formula  symmetry  system  experimental value  functional  remark  result
ZnHgSeTe  R3m, No. 160  (0001) in-plane biaxial strain of +1.2%  -  Stillinger-Weber (force field)  -  lowest optical phonon at the zone centre (negative if imaginary) 56.40 cm⁻¹
rock-salt HfN  -  at 1.5 GPa  HfN (Fm-3m) at ambient pressure: volume 11.53 Å³/atom (diffraction)  GGA-PBE  -  volume 11.6 Å³ per atom
ordered Ta0.25Nb0.75C  Cmmm, No. 65  (001) in-plane biaxial strain of +2%  -  GGA-PBE  -  density of states within about 0.2 eV of the Fermi level 0.367 states/eV per atom; energy relative to the unstrained cell 17.16 meV/atom; mean in-plane stress, positive in tension 11.85 GPa
AlAuMg  F-43m, No. 216  -  -  r2SCAN meta-GGA  -  lowest optical phonon at the zone centre (negative if imaginary) 195.2 cm⁻¹
half-Heusler BiNiY  -  +3% (001) biaxial strain, out-of-plane dimension fixed  -  GGA-PBE  -  energy relative to the unstrained cell 22.97 meV/atom; mean in-plane stress, positive in tension 5.106 GPa
CaZrPt4  F-43m  on the lattice of BaZrPt4  -  GGA-PBEsol  -  mean distance to the nearest neighbour 2.867 Å; mean distance from the Ca site to its 16 nearest neighbours 3.217 Å
Ti2TaBa3O9  P4/mmm, No. 123  under uniaxial strain of +1% in the [110] direction  -  MACE-MPA-0 (machine-learned potential)  -  volume 13.7 Å³ per atom
ordered Cd0.6Zn0.4S  I4/mmm, No. 139  -  -  GGA-PBEsol  -  volume 18.2 Å³ per atom
ordered ZnS0.25Se0.75  Cm, No. 8  -  -  MACE-MPA-0 (machine-learned potential)  -  volume 22.9 Å³ per atom
perovskite FeRbF3  -  -  FeRbF3 (phase not stated): saturation moment per atom 0.103 μB (1.46 K, weak spontaneous moment)  r2SCAN meta-GGA  not the ground state  net magnetic moment 0.00 μB per atom
CdI2-type HfS2  -  -  band gap 1.96 eV (1T octahedral layered)  DFT-LDA  -  calculated band gap 0.59 eV
NiPt2CoSi4  Pm, No. 6  -  -  MACE-MPA-0 (machine-learned potential)  -  lowest optical phonon at the zone centre (negative if imaginary) 87.67 cm⁻¹
hexagonal La2O3  -  (0001) in-plane biaxial strain of +2%  La2O3 (C-form, Ia-3): optical gap 5.6 eV (film, onset of strong absorption, UV absorption edge)  HSE06 hybrid DFT  -  calculated smallest direct gap 5.426 eV
ordered InAs0.75Sb0.25  Cm, No. 8  under uniaxial strain of +1.6% in the [100] direction  -  GGA-PBEsol  -  longest distance from In to its first shell of neighbours 2.826 Å; mean transverse strain -0.391 %
Cd3ZnS4  Pm  on the lattice of Cd3ZnSe4  -  GGA-PBEsol  -  hole mass (harmonic mean over directions) 0.331 m_e
rock-salt ZrN  -  at 2 GPa  ZrN (Fm-3m): plasma energy 7.66 eV (film, 295 K, Drude-Lorentz fit to published optical spectra)  GGA-PBEsol  -  density of states within about 0.2 eV of the Fermi level 0.324 states/eV per atom; mean Fermi velocity 10.41 10⁵ m/s; Drude plasma energy (mean over directions) 9.009 eV; resistivity times mean free path, ρλ (mean over directions) 6.519 10⁻¹⁶ Ω m²